Zr2MnZn (P4/mmm, No. 123) by GGA-PBEsol => mean density of states in a window of roughly ±0.4 eV centred on EF 0.777 states/eV per atom
PuIr3B2 (P6/mmm, No. 191) by GGA-PBEsol => mean density of states in a window of roughly ±0.4 eV centred on EF 1.006 states/eV per atom, DOS spin polarization near EF 79.66 %, largest single-site spin moment (m_max) 4.799 μ_B
ZrVPt4Ga2 (P-6m2, No. 187), 1/1 SL by mBEEF => mean density of states in a window of roughly ±0.4 eV centred on EF 0.459 states/eV per atom
BaMg2AuCd (I4mm) by GGA-PBEsol => mean density of states in a window of roughly ±0.4 eV centred on EF 0.642 states/eV per atom
Zr2PtCo3Si2Ge2 (Pm, No. 6), 2/2 SL by GGA-PBEsol => mean density of states in a window of roughly ±0.4 eV centred on EF 0.533 states/eV per atom
CdTiAl2 (P4/mmm, No. 123) by HSE => mean density of states in a window of roughly ±0.4 eV centred on EF 0.278 states/eV per atom, Voigt–Reuss–Hill shear modulus 69.64 GPa, E_Hill 171.0 GPa, c11 199.0 GPa, c12 65.02 GPa, c13 55.24 GPa
HfTaTe2Se2 (Cm, No. 8) by HSE => mean density of states in a window of roughly ±0.4 eV centred on EF 0.358 states/eV per atom
In4SeS (R3m, No. 160), 1/1 SL by LAK => mean density of states in a window of roughly ±0.4 eV centred on EF 0.281 states/eV per atom
FeRuN4 (P21212, No. 18), 2/2 SL by GGA-PBEsol => mean density of states in a window of roughly ±0.4 eV centred on EF 0.702 states/eV per atom
PdPtSi (P4/nmm, No. 129) by AM05 => mean density of states in a window of roughly ±0.4 eV centred on EF 0.224 states/eV per atom
CaCoSn (P4/nmm, No. 129) by v2-sregTM => mean density of states in a window of roughly ±0.4 eV centred on EF 0.758 states/eV per atom, DOS spin polarization near EF -0.39 %, largest single-site spin moment (m_max) 0.791 μ_B
Fe3Ge (Fm-3m, No. 225) by LDA => mean density of states in a window of roughly ±0.4 eV centred on EF 1.034 states/eV per atom, DOS spin polarization near EF 6.47 %, largest single-site spin moment (m_max) 2.442 μ_B; vs expt.: Fe3Ge (Pm-3m): ordered moment = 2.2 μB (for Fe, magnetization and Mossbauer spectroscopy)
LaYIr2As2 (Imm2, No. 44), 1/1 SL by SCAN => mean density of states in a window of roughly ±0.4 eV centred on EF 0.546 states/eV per atom
NbMo3 (P4/mmm, No. 123) by LDA => mean density of states in a window of roughly ±0.4 eV centred on EF 0.554 states/eV per atom
Ti6WIr5 (Cmmm, No. 65) by r²SCAN => mean density of states in a window of roughly ±0.4 eV centred on EF 0.809 states/eV per atom
Ga2AlBP3Sb (P3m1, No. 156), 1/1 SL by revTPSS => mean density of states in a window of roughly ±0.4 eV centred on EF 0.148 states/eV per atom
MoAl5 (P6322) by GGA-PBEsol => mean density of states in a window of roughly ±0.4 eV centred on EF 0.200 states/eV per atom
PdRu (P-6m2, No. 187), 1/1 SL by GGA-PBEsol => mean density of states in a window of roughly ±0.4 eV centred on EF 1.374 states/eV per atom
InGaAl2N3P (R3m, No. 160), 2/2 SL by GGA-PBEsol => mean density of states in a window of roughly ±0.4 eV centred on EF 0.114 states/eV per atom
NbRuCoPt (Pmmm, No. 47) by revTPSS => mean density of states in a window of roughly ±0.4 eV centred on EF 0.746 states/eV per atom
Zr8TeSe2S (P2/m, No. 10), 2/2 SL by GGA-PBEsol => mean density of states in a window of roughly ±0.4 eV centred on EF 0.575 states/eV per atom
LaCo2BC (I4mm, No. 107) by GGA-PBEsol => mean density of states in a window of roughly ±0.4 eV centred on EF 0.429 states/eV per atom
SnPbTe2 (P-6m2, No. 187), 4/4 SL by r²SCAN+rVV10 => mean density of states in a window of roughly ±0.4 eV centred on EF 0.140 states/eV per atom
γ-molybdenum monocarbide by WC => mean density of states in a window of roughly ±0.4 eV centred on EF 0.236 states/eV per atom
LuNbCo4 (F-43m, No. 216) by WC => mean density of states in a window of roughly ±0.4 eV centred on EF 1.264 states/eV per atom
LaAg2Al2 (I4/mmm, No. 139) by TM => mean density of states in a window of roughly ±0.4 eV centred on EF 0.636 states/eV per atom
K2FeRuO6 (R-3m, No. 166), 2/2 SL by OFR2 => mean density of states in a window of roughly ±0.4 eV centred on EF 0.452 states/eV per atom, DOS spin polarization near EF -5.74 %, largest single-site spin moment (m_max) 3.050 μ_B
TaNb2In (P2/c, No. 13), 2/2 SL by r²SCAN => mean density of states in a window of roughly ±0.4 eV centred on EF 0.717 states/eV per atom
MnCoFe2 (P4/mmm, No. 123), 1/1 SL by GGA-PBEsol => mean density of states in a window of roughly ±0.4 eV centred on EF 1.188 states/eV per atom, DOS spin polarization near EF 6.36 %, largest single-site spin moment (m_max) 2.278 μ_B
CoSi (Pmmn) by GGA-PBEsol => mean density of states in a window of roughly ±0.4 eV centred on EF 0.689 states/eV per atom, DOS spin polarization near EF 1.57 %, largest single-site spin moment (m_max) 0.371 μ_B
LaAg2In2 (I4/mmm, No. 139) by LAK => mean density of states in a window of roughly ±0.4 eV centred on EF 0.552 states/eV per atom
Ir2Ni4Al2C (P4/mmm, No. 123) by HSE => mean density of states in a window of roughly ±0.4 eV centred on EF 0.172 states/eV per atom